## yttrium bismuth oxide (YBiO3) (R3c, No. 161)
r2SCAN+rVV10 results
bulk elastic modulus: 71 GPa

## barium gadolinium rhenium oxide (Ba2GdReO6) (Fm-3m, No. 225)
DFT (r2SCAN) results
bulk elastic modulus: 149 GPa

## tungsten molybdenum manganese boride (WMo2MnB4) (Amm2, No. 38)
DFT (r2SCAN) results
bulk elastic modulus: 292 GPa

## iron oxide (Fe4O5) (Cmcm, No. 63)
DFT (r2SCAN) results
bulk elastic modulus: 204 GPa
experiment: bulk modulus = 201 GPa (high-pressure Fe4O5, powder, 300 K, synchrotron XRD in diamond-anvil cell)

## Bi16Se3 (R-3m)
r2SCAN+rVV10 results
bulk elastic modulus: 36 GPa

## lithium calcium phosphide (LiCaP) (Pnma, No. 62)
r2SCAN+U results
bulk elastic modulus: 51 GPa

## BiSc3Te2 (Immm)
r2SCAN+rVV10 results
bulk elastic modulus: 68 GPa

## CdC6O2N10H8 (Fdd2, No. 43)
r2SCAN+rVV10 results
bulk elastic modulus: 17 GPa